trigonal Ga6P5Sb [No. 156], zinc substituting for gallium (site 3 of 6), 1 in 18 by r2SCAN -> calculated width of the largest electronic gap close to E_F 0.407 eV, calculated highest occupied to lowest unoccupied eigenvalue gap 0.000 eV
GdP, (001) slab, about 8 Å thick, with La for the outermost Gd by HSE06 -> max. atomic spin moment m_s 6.883 μB
HfS2 [C2/m] by RS-DDH -> calculated band gap 1.85 eV [lab value: HfS2 (1T octahedral layered, P-3m1): band gap 1.96 eV]
Cs2AgFeCl6 double perovskite, (110) surface plane, 10.7 Å film by PBEsol (remark: not the ground state) -> max. atomic spin moment m_s 3.789 μB
tetragonal W2B [No. 140] by optB88-vdW -> mean density of states in a window of roughly ±0.4 eV centred on E_F 0.553 states/eV per atom
MgY5Sc4 [P4/mmm], (110) surface, 4.9 Å film by PBEsol -> mean density of states in a window of roughly ±0.2 eV centred on E_F 2.595 states/eV per atom
NbW2Mo, (010) slab, about 9 Å thick (on the ordered crystal's own axes), with V for the outermost Mo by PBEsol -> mean nearest-neighbour (NN) spacing 2.661 Å, height difference Δz between the highest and lowest atoms 6.691 Å, substituent–host nearest-neighbor distance in the film 2.668 Å
orthorhombic La4RuIr [No. 65], (100) surface plane, 14.1 Å film by PBEsol -> work function Φ 2.70 eV
InAl2P2As [I-4m2], (100) surface, 4.0 Å film by r2SCAN -> IP 5.77 eV
AlGeO3 [P-31m], (11-20) surface, 4.8 Å film by LDA -> surface energy 1.74 J m-2
NbN [I41md], (110) surface, 7.1 Å film by LDA -> electron affinity (EA) 3.04 eV
Heusler NbRu2Al, palladium substituting for aluminum, 1 in 8 by HSE06 -> mean density of states in a window of roughly ±0.4 eV centred on E_F 0.309 states/eV per atom
rhombohedral Pd2NiAu [No. 166] by SevenNet-0 (machine-learned potential) -> cell volume per atom 15.3 Å³/atom
MnP-type PdSi [No. 62] by r2SCAN (remark: doubtful: the k-mesh, or the interpolation on it, may be too coarse) -> lattice parameter a 5.598 Å, length of lattice vector b 3.430 Å, c-axis length 6.150 Å [lab value: a = 5.617, b = 3.391, c = 6.153 Å (diffraction, on the paper's own axes)]
tetragonal Pd4Te [No. 114], (001) surface plane, 11.5 Å film by HSE06 -> calculated band gap 0.00 eV
tetragonal CoPdNi2 [No. 123] by r2SCAN+rVV10 -> mean density of states in a window of roughly ±0.4 eV centred on E_F 1.004 states/eV per atom, electron spin polarization in an energy window around E_F -68.51 %, max. atomic spin moment m_s 2.061 μB